Simulation summary

Mg$_3$WO$_6$ (#148) / PET-MAD-S 1.6+D3(BJ) (machine-learned potential) / bulk modulus 146 GPa
TiSi$_2$O$_6$ (#21), uniaxial [010] strain of -0.8% / r2SCAN meta-GGA / volume 15.6 Å³/atom
La$_2$FeNiGa$_4$ (#38), +1.2% (001) biaxial strain / PET-OMat-S (machine-learned potential) / energy relative to the unstrained cell 2.225 meV/atom / mean in-plane stress, positive in tension 1.435 GPa
cinnabar-type CdTe (#154), at the lattice parameters of HgTe / r2SCAN meta-GGA / bulk modulus 37 GPa; vs expt.: unstrained CdTe (F-43m): bulk modulus = 42.1 GPa
TiZrCu (#107) / DFT (PBEsol) / volume 16.7 Å³/atom
SnS$_2$ (#227), +2.25% (001) biaxial strain / DFT-LDA / mean electron mass 0.45 m_e
LiNbO3-type MnSnO$_3$, -3% (0001) biaxial strain / DFT (PBEsol) / lattice constant a 5.207 Å / lattice constant c 14.59 Å / density 6.446 g/cm³ / mean distance to the nearest neighbour 2.036 Å / shortest distance from Sn to its first shell of neighbours 2.043 Å / longest distance from Sn to its first shell of neighbours 2.125 Å
delta′-Ti$_2$N (#141) / DFT-LDA / density 5.036 g/cm³ / mean distance to the nearest neighbour 2.016 Å / lattice constant a 4.077 Å / lattice constant c 8.708 Å / mean distance from the Ti site to its 3 nearest neighbours 2.035 Å; vs expt.: a = 4.14, c = 8.805 Å (α, tetragonal); Ti2N (P42/mnm): density = 4.91 g/cm³ (X-ray density)
ordered Ge$_{0.75}$Si$_{0.25}$ (#186) / r2SCAN meta-GGA (remark: doubtful: it includes the strain energy of another functional's geometry) / energy of formation 0.03 eV/atom
ordered Zn$_{0.25}$Hg$_{0.75}$Te (#215) / PET-OMat-S (machine-learned potential) / energy of formation -0.23 eV/atom
TiN, under 6 GPa pressure / DFT (PBEsol) (remark: without LO-TO splitting) / top optical phonon 559 cm-1
Sr$_2$CuO$_3$ (#71), uniaxial [010] strain of -0.75% / r2SCAN meta-GGA / volume 14.5 Å³/atom; vs expt.: unstrained Sr2CuO3 (Immm): volume = 14.54 Å³/atom (diffraction)
TlInSe$_2$ (#140) / HSE06 hybrid DFT / theoretical band gap 0.83 eV; vs expt.: band gap = 1.12 eV (thermal gap from electrical transport)
HfTiSiGe (#6) / TPSS / density of states within about 0.4 eV of the Fermi level 0.527 states/eV per atom
Fe$_2$Ni (#164) / DFT-LDA / density of states within about 0.2 eV of the Fermi level 1.014 states/eV per atom / mean Fermi velocity 2.879 10⁵ m/s / spin polarisation near the Fermi level -57.71 % / largest spin moment on one atom 2.531 μB
Ga2Al2SbAs3 (Amm2), +1.5% uniaxial strain along [010] / HSE06 hybrid DFT / theoretical smallest direct gap 1.131 eV